With HSE06, we obtain for Ti2NbSb (P4/mmm) (remark: doubtful: it includes the strain energy of another functional's geometry) a heat of formation of -0.42 eV atom⁻¹.
Calculations on Hf$_2$SnS$_2$Se$_4$ (P3m1) (+2% uniaxial strain along [11-20], other dimensions held) with HSE06+D3(BJ) yield a theoretical E$_{gap}$ of 1.00 eV.
Calculations on BaCu$_2$O$_2$ (I4$_1$/amd) (+4.5% shear strain between [100] and [001]) with rigid-ion Morse (force field) (remark: without LO-TO splitting) yield a maximum zone-center phonon frequency (no LO-TO splitting) of 673 cm-1.
With r²SCAN+SOC, we obtain for CaPdZnGa (R3m) a volume of 20.7 Å^3/atom.
Calculations on Mn$_3$Co$_4$Ge$_2$ (P-3m1) with r2SCAN yield a B$_0$ of 139 GPa.
Calculations on LuCuSe$_2$ (Pnma) with HSE06 yield a theoretical E$_{gap}$ of 2.27 eV.
Calculations on YSc2In2N5 (R-3m) (-2.25% biaxial strain in the (0001) plane) with PBEsol (remark: without LO-TO splitting) yield a maximum zone-center phonon frequency (no LO-TO splitting) of 627 cm-1.
Calculations on W$_2$VSi$_2$C$_5$ (P3m1) with r2SCAN yield a crystallographic density D$_x$ of 7.690 g cm⁻³, an average nearest-neighbor distance of 1.929 angstrom, an a-axis length of 3.102 angstrom, a lattice constant c of 13.86 angstrom and an average distance from the V site to its 4 nearest neighbors of 1.941 angstrom.
Calculations on ordered Cd$_{0.4}$Hg$_{0.2}$Zn$_{0.4}$S (R3m) with r2SCAN yield a lowest zone-center optical phonon frequency (negative if imaginary) of 23.61 cm-1 and a Tr(κ$_L$)/3 at room temperature of 2.193 W/(m·K).
With PBEsol, we obtain for Cu$_3$VS$_2$Te$_2$ (Cmm2) a theoretical min. direct gap of 0.969 eV.
Calculations on BeO$_2$ (beryllium peroxide) (Pa-3) (+2% biaxial strain in the (001) plane, other dimensions held) with r²SCAN+D3(BJ)-ATM yield a strain energy E$_s$ of 7.702 meV atom⁻¹ and an average of the two in-plane principal stresses (tension taken as positive) of 8.991 GPa.
With PBEsol, we obtain for FrRb$_2$TaO$_4$ (I-42m) (remark: without LO-TO splitting) a maximum zone-center phonon frequency (no LO-TO splitting) of 817 cm-1.
With PET-OMat-S (machine-learned potential), we obtain for TiMo$_2$Sb (Ama2) a heat of formation of -0.19 eV atom⁻¹.
Calculations on ordered W$_{1.5}$Mo$_{1.5}$Rh (P-4m2) with PET-OMat-S (machine-learned potential) yield an arithmetic mean of the Voigt and Reuss shear moduli of 63.38 GPa, a Hill-averaged Young's modulus of 176.3 GPa, an elastic stiffness constant C$_{11}$ of 299.9 GPa, an elastic stiffness constant C$_{12}$ of 253.3 GPa, an elastic stiffness constant C$_{13}$ of 253.4 GPa and an elastic stiffness constant C$_{33}$ of 300.4 GPa.
With LDA+SOC, we obtain for MnFe$_2$Ni (P4/mmm) (at 2.5 GPa) a DOS within ~0.2 eV of E$_F$ of 1.926 states/eV per atom, a maximum site-projected spin moment of 2.139 Bohr magnetons and a maximum absolute local orbital moment of 0.050 Bohr magnetons.
With PET-MAD-S 1.6 (machine-learned potential), we obtain for BaAuIn$_3$ (I4mm) a heat of formation of -0.63 eV atom⁻¹.
Calculations on Zn2CuAs (Fm-3m) with PET-OMat-S (machine-learned potential) yield a heat of formation of 0.18 eV atom⁻¹.
With r²SCAN+D3(BJ), we obtain for C$_6$H$_4$ClNO$_2$ (P1) a volume of 10.8 Å^3/atom. Experimentally, C6H4ClNO2 (P1) has a volume of 11.08 Å³/atom (90 K, diffraction).
Calculations on Zn$_6$Te$_5$S (Cm) (+1% biaxial strain in the (001) plane) with PET-MAD-S 1.6+D3(BJ) (machine-learned potential) (remark: without LO-TO splitting) yield a maximum zone-center phonon frequency (no LO-TO splitting) of 278 cm-1.
Calculations on ZrTe (P4/nmm) with PET-OMAD-S (machine-learned potential) (remark: doubtful: it relaxed to a cell whose proportions differ from the given one's by over 8%) yield an arithmetic mean of the Voigt and Reuss shear moduli of 29.78 GPa, a Hill-averaged Young's modulus of 70.09 GPa, an elastic stiffness constant C$_{11}$ of 138.1 GPa, an elastic stiffness constant C$_{12}$ of 71.65 GPa, an elastic stiffness constant C$_{13}$ of 4.07 GPa and an elastic stiffness constant C$_{33}$ of 24.61 GPa.
With r2SCAN, we obtain for RhB (rhodium monoboride) (P-6m2) an average nearest-neighbor distance of 2.188 angstrom, an a-axis length of 2.969 angstrom, a lattice constant c of 2.718 angstrom and an average distance from the Rh site to its 6 nearest neighbors of 2.188 angstrom.
With PET-OMat-S (machine-learned potential), we obtain for Li2ZnGeTe4 (I-4) an elastic stiffness constant C$_{44}$ of 18.45 GPa, a polycrystalline Poisson's ratio ν (Hill average) of 0.283, a speed of sound (longitudinal, polycrystalline) of 3.109 km/s, a shear sound speed (polycrystalline) of 1.710 km/s and a Debye temperature Θ$_D$ from the average sound velocity of 181.2 K.
Calculations on TiW$_2$Ga (P4/mmm) with PET-OMat-S (machine-learned potential) yield a volume of 15.8 Å^3/atom.
Calculations on Ti$_4$NbCo (P4/mmm) (+2.25% shear strain between [001] and [100]) with r2SCAN (remark: without LO-TO splitting) yield a maximum zone-center phonon frequency (no LO-TO splitting) of 307 cm-1.
With PET-OMAD-S (machine-learned potential), we obtain for ordered In$_2$S$_{0.5}$Se$_{0.5}$ (C2/m) (+2% biaxial strain in the (001) plane) a volume of 25.8 Å^3/atom.
Calculations on NbMoPd (P4/nmm) (+1% biaxial strain in the (001) plane) with r2SCAN yield an out-of-plane strain ε$_⊥$ for the (001) orientation of -1.007 %.
With r2SCAN, we obtain for IrPt$_2$Ag (Pmmm) (on the lattice of IrPt2Cu) a DOS within ~0.2 eV of E$_F$ of 1.009 states/eV per atom and an average band velocity magnitude at E$_F$ of 3.019 10⁵ m/s.
Calculations on CoRuPd$_2$Si$_2$ (P-4m2) with PBEsol yield a volume of 13.3 Å^3/atom.
With DD-RSH-CAM, we obtain for CdCl2-type nickel dioxide a theoretical E$_{gap}$ of 3.22 eV.
Calculations on Gd$_3$InO (P-4m2) with SevenNet-l3i5 (machine-learned potential) yield a Debye temperature Θ$_D$ from the average sound velocity of 232.3 K.
Calculations on Ge$_3$PO$_4$F$_3$ (P1) with PBEsol yield a B$_0$ of 10 GPa.
With WC, we obtain for YScInN$_3$ (P3m1) (-1.5% biaxial strain in the (10-10) plane) a theoretical min. direct gap of 1.897 eV.